First-principles data

| crystal | space group | case | theory | remark | V/N [Å³ per atom] | lab value |
|---|---|---|---|---|---|---|
| orthorhombic IrO4Ru | Cmmm, #65 | -0.75% (100) biaxial strain | MACE-MPA-0 (machine-learned potential) | - | 10.9 | - |
| orthorhombic BiKO6Zr2 | Pmm2, #25 | ε_[010] = +2.4%, uniaxial | DFT-PBE | - | 15.0 | - |
| triclinic Ba3Mo4O16Sr | P1, #1 | +1.5% (010) biaxial strain | PET-OMAD-S (machine-learned potential) | - | 16.2 | - |
| monoclinic As3Nb2P5W2 | Cm, #8 | ε_[010] = -2%, uniaxial | DFT-r2SCAN | - | 16.0 | - |
| trigonal Mo2N3W | P-3m1, #164 | +0.8% (0001) biaxial strain | PET-MAD-S 1.6 (machine-learned potential) | - | 10.1 | - |
| hexagonal Ag3Au | P6_3/mmc, #194 | - | PET-OMat-S (machine-learned potential) | - | 17.9 | - |
| rhombohedral Al3As5GaIn | R3m, #160 | -0.75% (0001) biaxial strain | GFN1-xTB (tight binding) | - | 22.7 | - |
| tetragonal Ba122 | I4/mmm, #139 | +2% (001) biaxial strain | MS2 | - | 19.2 | unstrained BaFe2As2 (I4/mmm): volume 20.43 Å³/atom (293 K, diffraction) |
| rutile zinc fluoride | - | - | revPBE | - | 12.7 | volume 11.55 Å³/atom (diffraction) |
| beta-cobalt | - | - | DFT-PBE | - | 11.0 | volume 11.13 Å³/atom (diffraction) |
| Mg5ZnO6 | C2/m | -1.2% biaxial strain in the (001) plane | DFT-PBEsol | - | 9.3 | - |
| orthorhombic tin carbide | Pmma, #51 | - | DFT-PBEsol | - | 17.3 | - |
| orthorhombic As2In5P2Sb | Imm2, #44 | +3% (001) biaxial strain | GFN1-xTB (tight binding) | - | 28.9 | - |
| hexagonal LiNa2O4Sb | P-6m2, #187 | +1% (0001) biaxial strain | DFT-PBEsol | - | 13.1 | - |
| orthorhombic AlInPSb | Pmm2, #25 | - | DFT-PBE | - | 28.0 | - |
| tetragonal LaSc | P4/mmm, #123 | - | DFT-r2SCAN | doubtful: it relaxed to a cell whose proportions differ from the given one's by over 8% | 30.9 | - |